HSE06 hybrid DFT predicts that Ca$_2$RuIrGaSi (space group No. 25) (+2.25% shear strain between [010] and [100]) has a lowest zone-center optical phonon frequency (negative if imaginary) of 131.0 cm⁻¹.

SevenNet-l3i5 (machine-learned potential) predicts that Sr$_2$CaInN$_3$ (space group No. 123) has a V/N of 19.7 A^3/atom.

DFT (PBEsol) gives Cu$_2$NiO$_2$ (space group No. 164) a density of states N(E) averaged over approximately E$_F$ ± 0.2 eV of 0.474 states/eV per atom, a spin polarization near E$_F$ of 61.35 % and a largest atomic spin magnetic moment of 0.716 Bohr magnetons.

DFT (PBEsol) predicts that Ga$_4$PAsSb$_2$ (space group No. 25) has a V/N of 24.8 A^3/atom.

optB88-vdW predicts that Cs2KAlCl6 (space group Fm-3m) has an E$_{form}$ of -2.18 eV atom⁻¹.

DFT (PBEsol) predicts that BaMg3La2 (space group P4/mmm) (remark: without LO-TO splitting) has a highest optical phonon frequency at Γ of 202 cm⁻¹.

DFT (PBEsol) predicts that FeCo$_2$Al$_4$ (space group No. 139) has a C$_{13}$ of 105.6 GPa, a C$_{33}$ of 251.5 GPa, a C$_{44}$ of 116.5 GPa, a largest atomic spin magnetic moment of 0.095 Bohr magnetons, a Poisson's ratio (Voigt–Reuss–Hill average) of 0.236 and a polycrystalline P-wave velocity of 7.544 km s⁻¹.

r2SCAN meta-GGA gives CrB-type SrSi an E$_{form}$ of -0.55 eV atom⁻¹. As measured, it has a formation enthalpy of -103.4 kJ/mol (powder, 298 K, Knudsen effusion mass spectrometry and weight loss).